Simulation summary

At the r2SCAN meta-GGA level, HfTi3Mo2Pt2 intermetallic in I4mm, No. 107 (-1.2% biaxial strain in the (110) plane) shows a density of states within about 0.2 eV of the Fermi level of 0.631 states/eV per atom, an energy relative to the unstrained cell of 3.845 meV/atom and a mean in-plane stress, positive in tension of -3.339 GPa.
At the optB88-vdW level, CaAg2Ga3 in P6/mmm shows a density of states within about 0.2 eV of the Fermi level of 0.278 states/eV per atom.
According to r2SCAN meta-GGA, ScRh2Ni intermetallic in P4/mmm, No. 123 has a phonon-limited resistivity at 300 K of 16.1 μΩ cm.
According to r2SCAN meta-GGA, La2OTe2 in Ibam, No. 72 has a density of 6.399 g/cm³, a mean distance to the nearest neighbour of 2.771 Å, a lattice constant a of 6.900 Å, a lattice constant b of 13.04 Å, a lattice constant c of 6.336 Å and a mean distance from Te to its 7 nearest neighbours of 3.365 Å.
At the HSE06 hybrid DFT level, Lu2Ni2Ga intermetallic in Immm, No. 71 shows a density of states within about 0.2 eV of the Fermi level of 0.394 states/eV per atom.
According to r2SCAN meta-GGA, SrZnPdGe2 (strontium zinc palladium germanide) in I-4m2, No. 119 has a density of 6.799 g/cm³, a mean distance to the nearest neighbour of 2.708 Å, a lattice constant a of 4.313 Å, a lattice constant c of 10.63 Å and a mean distance from the Zn site to its 4 nearest neighbours of 2.558 Å.
According to optB88-vdW, Al5P2As2Bi in R3m, No. 160 (remark: doubtful: so small a gap may close between the k-points) has a computed band gap of 0.05 eV.
According to DFT (PBEsol), InCu2Ga3O6 (indium copper gallium oxide) in C2/m, No. 12 (remark: doubtful: the cell and its end members may not have kept one structure) has an energy of mixing from CuGaO2 and InGaO2 in the R-3m structure of 80.72 meV/atom.
According to DFT (PBEsol), SrSnO3 (strontium tin oxide) in Cmcm, No. 63 (+1.6% uniaxial strain along [100], other dimensions held) has a lowest optical phonon at the zone centre (negative if imaginary) of 86.54 cm⁻¹, a mean electronic relative permittivity of 4.431 and a long-wavelength refractive index (mean over directions) of 2.105.
According to SevenNet-l3i5+D3(BJ) (machine-learned potential), TiNaK2OF5 in I4mm, No. 107 has an energy of formation of -3.14 eV/atom.
At the r2SCAN meta-GGA level, TiIrAs (titanium iridium arsenide) in P-62m, No. 189 shows a density of 11.45 g/cm³, a mean distance to the nearest neighbour of 2.508 Å, a lattice constant a of 6.429 Å, a lattice constant c of 3.828 Å and a mean distance from the Ir site to its 4 nearest neighbours of 2.477 Å.
At the CAM-B3LYP level, Mg2TiO4 (magnesium titanium oxide) in P-3m1, No. 164 (remark: without LO-TO splitting) shows a top optical phonon of 802 cm-1. Experimentally, Mg2TiO4 (alloy, Fd-3m) has a highest zone-centre phonon of 728 cm⁻¹ (Raman spectroscopy).
At the vdW-DF-cx level, MgIn2 intermetallic in R32, No. 155 (remark: doubtful) shows a density of states within about 0.2 eV of the Fermi level of 0.388 states/eV per atom.
At the HSE06 hybrid DFT level, Mg2ZnN2 in C2/m (remark: doubtful) shows a hole mass (harmonic mean over directions) of 0.619 m_e.
At the DFT-LDA level, NiZn3 in I4/mmm shows a density of states within about 0.2 eV of the Fermi level of 0.277 states/eV per atom and a mean Fermi velocity of 8.002 10⁵ m/s.
At the HSE06 hybrid DFT level, RuOF in P3m1 shows a largest spin moment on one atom of 0.682 μB.
At the DFT (PBEsol) level, Ir2RhZn intermetallic in I-4m2, No. 119 shows a volume of 13.7 Å³/atom.
At the rVV10 level, Sb6S3Se2Te4 in Cm, No. 8 (at 3 GPa) shows a volume of 28.2 Å³/atom.
According to DFT (PBEsol), InGaN2 (indium gallium nitride) in R3m, No. 160 (-1% biaxial strain in the (0001) plane) has a volume of 13.2 Å³/atom.
At the optPBE-vdW level, BaMg2AgZn in I4mm shows a lowest optical phonon at the zone centre (negative if imaginary) of 80.13 cm⁻¹.
According to r2SCAN meta-GGA, Sc2InN3 (scandium indium nitride) in Cmcm, No. 63 has a volume of 11.8 Å³/atom.
At the r2SCAN meta-GGA level, AgRbI2O6 in Pm, No. 6 (on the lattice of RbKI2O6) shows a lowest optical phonon at the zone centre (negative if imaginary) of -52.83 cm⁻¹, a mean electronic relative permittivity of 3.674 and a long-wavelength refractive index (mean over directions) of 1.917.
At the GFN1-xTB (tight binding) level, PtTiS2Se2 in P-3m1, No. 164 (at 6 GPa) (remark: doubtful: it relaxed to a cell whose proportions differ from the given one's by over 8%) shows a density of states within about 0.2 eV of the Fermi level of 1.135 states/eV per atom.
At the rSCAN level, FeGaSi (iron gallium silicide) in F-43m, No. 216 (remark: doubtful: a missing or small moment may come from starting with too little spin, or none) shows a volume of 13.9 Å³/atom.
According to rev-vdW-DF2, ScAu2Sb in P4/mmm has a computed band gap of 0.00 eV.
At the DFT (PBEsol) level, Cu2InGaSe2Te2 in C2 (-3% biaxial strain in the (001) plane) shows an energy relative to the unstrained cell of 15.19 meV/atom and a mean in-plane stress, positive in tension of -3.217 GPa.
At the PET-OMAD-S+D3(BJ) (machine-learned potential) level, Bi3InSe6 (bismuth indium selenide) in R3m, No. 160 (remark: without LO-TO splitting) shows a top optical phonon of 194 cm-1.
According to HSE06 hybrid DFT, HgSnSe2 in P4/mmm has a computed band gap of 0.00 eV.
According to BEEF-vdW, Zn2MgSSe2 in I-4m2, No. 119 has an elastic Debye temperature of 277.7 K.
According to rev-vdW-DF2, TiZr2Se4S2 in C2/m, No. 12 (remark: doubtful: it includes the strain energy of another functional's geometry) has an energy of formation of -1.42 eV/atom.
According to SevenNet-l3i5 (machine-learned potential), Cs2LiTlCl6 (cesium lithium thallium chloride) in Fm-3m, No. 225 (+1% biaxial strain in the (001) plane) has an energy relative to the unstrained cell of 0.348 meV/atom and a mean in-plane stress, positive in tension of 0.183 GPa.
At the HSE12s level, TiPtAu intermetallic in P4/nmm, No. 129 shows a density of states within about 0.2 eV of the Fermi level of 0.283 states/eV per atom.